Simulation summary

tetragonal SrCuO₂, (001) plane strained biaxially by -0.8% / PBEsol / lowest ω_opt(Γ) (< 0 if imaginary): 148.9 cm^-1
Be4SeTe3 in P-4m2, at 4 GPa / PET-OMAD-S (machine-learned potential) / lowest ω_opt(Γ) (< 0 if imaginary): 75.93 cm^-1 / average κL at 300 K: 58.72 W/(m·K) / in-plane (⊥ c) lattice thermal conductivity at 300 K: 63.60 W/(m·K) / c-axis phonon thermal conductivity κph at T = 300 K: 48.94 W/(m·K) / κl,avg (300 K, no isotope scattering): 83.08 W/(m·K)
Ta₂W₂Ru in C2/m / r2SCAN / lowest ω_opt(Γ) (< 0 if imaginary): 117.7 cm^-1
ScNbRu₄ in F4̄3m / PBEsol / lowest ω_opt(Γ) (< 0 if imaginary): 19.57 cm^-1
MgSiO₃ (magnesium metasilicate) in C2/m / PBEsol / lowest ω_opt(Γ) (< 0 if imaginary): 150.6 cm^-1 / direction-averaged optical dielectric constant: 2.972 / average κL at 300 K: 26.26 W/(m·K) / κl,avg (300 K, no isotope scattering): 26.79 W/(m·K) / static refractive index n(0) averaged over directions: 1.724 [measured: MgSiO3 (Pbca): electronic permittivity 2.69 (along b, 60 K, polarised infrared reflectance); MgSiO3 (enstatite, Pbca): thermal conductivity 4.34 W/(m K) (293 K); MgSiO3 (phase not stated): refractive index 1.65 (at 589 nm)]
Cu3Au-type HfIr₃, shear strain of +1.5% between the [001] and [110] directions / PBEsol / lowest ω_opt(Γ) (< 0 if imaginary): 130.3 cm^-1
CaYIr₄ in F4̄3m, (001)-plane biaxial strain: +3%, cell clamped out of plane / HSE06 / lowest ω_opt(Γ) (< 0 if imaginary): -50.34 cm^-1
Sr₆STeSe₄ in C2/m / r2SCAN / lowest ω_opt(Γ) (< 0 if imaginary): 80.31 cm^-1 / direction-averaged optical dielectric constant: 4.751 / static refractive index n(0) averaged over directions: 2.180
CuAlGaS3Br in Cm / PBEsol / lowest ω_opt(Γ) (< 0 if imaginary): 50.75 cm^-1
B2 cobalt monoaluminide in Pm3̄m, shear strain of +4.5% between the [001] and [110] directions / PET-OMat-S (machine-learned potential) / lowest ω_opt(Γ) (< 0 if imaginary): 294.2 cm^-1
NiAs-type PtSn in P63/mmc, -1.5% biaxial strain in the (0001) plane / r2SCAN / lowest ω_opt(Γ) (< 0 if imaginary): 82.18 cm^-1
Ga2SbS4 in I4/m / MACE-MPA-0 (machine-learned potential) / lowest ω_opt(Γ) (< 0 if imaginary): -33.70 cm^-1